1. BaTiN2 in P4/nmm: DFT-PBEsol (remark: doubtful) static dielectric constant 38.7
2. Al₄BAs₅ in R3m: DFT-PBEsol wavenumber of the lowest-lying optical phonon at the Brillouin zone centre (negative if imaginary) 49.35 cm-1
3. MgZrN₂ in R3̄m, +1% biaxial strain in the (0001) plane: DFT (r2SCAN) a 3.245 angstrom, unit cell dimension c 15.31 angstrom, mass density 5.123 g/cm3, mean nearest-neighbour (NN) spacing 2.250 angstrom, smallest first-neighbour distance of magnesium 2.301 angstrom, distance from Mg to its farthest first-shell neighbor 2.301 angstrom
4. zinc-blende GaN in F4̄3m, +1.2% biaxial strain in the (110) plane: GFN1-xTB (tight binding) V/N 13.1 Å3/atom; vs measured: unstrained GaN (P63mc): volume 11.52 Å³/atom (diffraction)
5. ZrAuCuZn in F4̄3m: rMS-RPBEl V/N 16.3 Å3/atom
6. AgCuGa₂TeS₃ in Cm: DFT (r2SCAN) V/N 21.9 Å3/atom
7. Cu₃Sn in P6₃/mmc, +2% biaxial strain in the (0001) plane: OFR2 electronic density of states near the Fermi level (within about 0.2 eV) 0.284 states/eV per atom, half-trace of the in-plane stress tensor (compression negative) 2.899 GPa
8. Mg₄PdSn in I422: PET-OMat-S (machine-learned potential) incompressibility 56 GPa
9. Zn₄SSe₂Te in Pmm2: DFT-PBEsol m_e* 0.10 m0
10. Sr₄P₂ClBr in P2/m: DFT-PBEsol static dielectric constant 13.6
11. Ti₃CoIr₂Al₆ in Cmmm, at 15 GPa: DFT-PBEsol electronic density of states near the Fermi level (within about 0.4 eV) 0.600 states/eV per atom
12. BaAsF in Cmcm, -1% biaxial strain in the (001) plane: DFT-PBEsol wavenumber of the lowest-lying optical phonon at the Brillouin zone centre (negative if imaginary) 83.60 cm-1